Calculated properties

[LAK] BeSiSb2 (I-42d, no. 122), germanium-for-silicon substitution, dopant: Ge, 10%: theoretical max. energy gap near EF = 0.742 eV, theoretical E_gap (HOMO-LUMO) = 0.742 eV
[HSE] In2Si2O7 (C2/m, no. 12), molybdenum-for-indium substitution, 1/6 substitution: theoretical max. energy gap near EF = 2.442 eV, theoretical E_gap (HOMO-LUMO) = 2.272 eV, net spin magnetization integrated over the cell = 3 Bohr magnetons
[DD-r²SCANH] M-YTaO4 (C2/c), Bi substituting for Ta, 1 in 4: theoretical max. energy gap near EF = 4.722 eV, theoretical E_gap (HOMO-LUMO) = 4.722 eV [measured: undoped YTaO4 (C2/c): band gap 5.0 eV (transmittance)]
[HSE06+D3(BJ)] O1-NiO2: theoretical max. energy gap near EF = 2.695 eV, theoretical E_gap (HOMO-LUMO) = 2.695 eV
[r²SCAN] AlCsTe2 (C2/c, no. 15): theoretical max. energy gap near EF = 2.427 eV, theoretical E_gap (HOMO-LUMO) = 2.427 eV
[HSE] ScY2La3O9 (Cm, no. 8), lutetium-for-yttrium substitution (site 2 of 2), 1/4 substitution: theoretical max. energy gap near EF = 5.252 eV, theoretical E_gap (HOMO-LUMO) = 5.252 eV
[r²SCAN+D3(BJ)] Cd2Zn5S6Se (R3m), neutral S vacancy (site 1 of 6), 42-atom cell: theoretical max. energy gap near EF = 1.248 eV, theoretical E_gap (HOMO-LUMO) = 1.248 eV
[GGA-PBEsol] AlGaAg2Se4 (I-4, no. 82): theoretical max. energy gap near EF = 0.616 eV, theoretical E_gap (HOMO-LUMO) = 0.616 eV
[r²SCAN] Ba2VO4 (P21/c), Cl substituting for O (site 3 of 4), 1 in 16: theoretical max. energy gap near EF = 2.657 eV, theoretical E_gap (HOMO-LUMO) = 0.619 eV
[HSE] CoKRb2H6 (Fm-3m, no. 225), calcium-for-rubidium substitution, 1/8 substitution: theoretical max. energy gap near EF = 4.160 eV, theoretical E_gap (HOMO-LUMO) = 0.000 eV
[HSE12] GeC (P63/mmc), neutral He interstitial, 36-atom cell: theoretical max. energy gap near EF = 1.204 eV, theoretical E_gap (HOMO-LUMO) = 1.204 eV
[DD-r²SCANH] C-type Lu2Si2O7, lithium-for-silicon substitution, 1/6 substitution (remark: doubtful): theoretical max. energy gap near EF = 3.036 eV [measured: undoped Lu2Si2O7 (C2/m): optical gap 7.15 eV (10 K, exciton peak in synchrotron VUV luminescence excitation)]
[rMS-RPBEl] chalcopyrite MgSiAs2: theoretical max. energy gap near EF = 1.451 eV, theoretical E_gap (HOMO-LUMO) = 1.451 eV [measured: band gap 1.83 eV]
[DSH] AgBa2O6I (R-3, no. 148), bromine-for-iodine substitution, 1/4 substitution (remark: doubtful): theoretical max. energy gap near EF = 2.598 eV
[DD-r²SCANH] Ga5AlNP5 (Pm): theoretical max. energy gap near EF = 1.156 eV, theoretical E_gap (HOMO-LUMO) = 1.156 eV
[HSE] SnSrO3 (R-3c, no. 167), lead-for-tin substitution, 1/8 substitution: theoretical max. energy gap near EF = 3.032 eV, theoretical E_gap (HOMO-LUMO) = 3.032 eV [measured: undoped SnSrO3 (perovskite, Pnma): optical gap 4.06 eV]
[MGGAC] Sr2BaS3 (Immm, no. 71): theoretical max. energy gap near EF = 3.126 eV, theoretical E_gap (HOMO-LUMO) = 3.126 eV
[M06-HF] Sn2SrTe3 (P-3m1, no. 164), neutral vacant tin site, 24 atoms per supercell (remark: doubtful): theoretical max. energy gap near EF = 2.894 eV, theoretical E_gap (HOMO-LUMO) = 2.894 eV
[HSE] TaLaN2O (Pbcm, no. 57), neutral vacant lanthanum site, 40 atoms per supercell: theoretical max. energy gap near EF = 1.224 eV, theoretical E_gap (HOMO-LUMO) = 0.274 eV, net spin magnetization integrated over the cell = 3 Bohr magnetons, largest atomic spin magnetic moment = 0.440 Bohr magnetons [measured: undoped TaLaN2O (phase not stated): optical gap 2.0 eV (powder, diffuse reflectance onset)]
[HSE] CuMg5O6 (C2/m, no. 12), gold-for-copper substitution, 1/4 substitution (remark: doubtful): theoretical max. energy gap near EF = 2.329 eV
[HSE] Ga3In3B2As8 (Pm, no. 6), aluminum-for-indium substitution (site 2 of 3), 1/6 substitution: theoretical max. energy gap near EF = 0.597 eV, theoretical E_gap (HOMO-LUMO) = 0.597 eV
[r²SCAN0] PbCuF6 (P-1, no. 2), neutral lead on the copper site, 32 atoms per supercell (remark: doubtful): theoretical max. energy gap near EF = 3.323 eV
[HSE] Al2CaO4 (P2_1/m, no. 11), tantalum-for-calcium substitution, 1/4 substitution: theoretical max. energy gap near EF = 4.108 eV, theoretical E_gap (HOMO-LUMO) = 1.319 eV, net spin magnetization integrated over the cell = 1 Bohr magnetons, largest atomic spin magnetic moment = 0.645 Bohr magnetons
[HSE] wolframite-type MoNiO4 (remark: not the ground state): theoretical max. energy gap near EF = 2.814 eV, theoretical E_gap (HOMO-LUMO) = 2.814 eV, largest atomic spin magnetic moment = 1.732 Bohr magnetons [measured: band gap 1.7 eV (polycrystal, 295 K, optical reflectance edge); MoNiO4 (C2/m): ordered moment 1.62 μB (for Ni, 1.5 K, neutron powder diffraction)]
[rVV10] VNbO5 (C2/m, no. 12): theoretical max. energy gap near EF = 2.171 eV, theoretical E_gap (HOMO-LUMO) = 2.171 eV
[HSE] Ga7As5Sb2 (Cm, no. 8): theoretical max. energy gap near EF = 0.262 eV, theoretical E_gap (HOMO-LUMO) = 0.262 eV
[GW (G0W0 from r²SCAN)] MgCd7Se6Te2 (C2): theoretical max. energy gap near EF = 1.564 eV, theoretical E_gap (HOMO-LUMO) = 1.564 eV
[PBE0] SnSi5Ge6 (P2, no. 3), neutral native silicon interstitial, 24 atoms per supercell (remark: doubtful): theoretical max. energy gap near EF = 0.440 eV, theoretical E_gap (HOMO-LUMO) = 0.000 eV, net spin magnetization integrated over the cell = 0.001 Bohr magnetons
[r²SCAN] Sc2S3 (Fddd, no. 70), carbon-for-sulfur substitution (site 1 of 2), 1/24 substitution: theoretical max. energy gap near EF = 1.174 eV, theoretical E_gap (HOMO-LUMO) = 1.174 eV [measured: undoped Sc2S3 (Fddd): band gap 2.8 eV]
[GGA-PBEsol] Ge2Si (P-3m1, no. 164): theoretical max. energy gap near EF = 0.330 eV, theoretical E_gap (HOMO-LUMO) = 0.330 eV
[r²SCAN+D3(BJ)-ATM] Al4ScN5 (I-4m2, no. 119), neutral vacant scandium site, 50 atoms per supercell: theoretical max. energy gap near EF = 1.676 eV, theoretical E_gap (HOMO-LUMO) = 0.686 eV [measured: Al0.8Sc0.2N (alloy, P63mc): band gap 5.0 eV (film, absorption edge from spectroscopic ellipsometry)]
[B3LYP] ZnMg2S3 (Cc, no. 9), indium-for-zinc substitution, 1/6 substitution: theoretical max. energy gap near EF = 2.564 eV, theoretical E_gap (HOMO-LUMO) = 0.955 eV, net spin magnetization integrated over the cell = 1 Bohr magnetons, largest atomic spin magnetic moment = 0.243 Bohr magnetons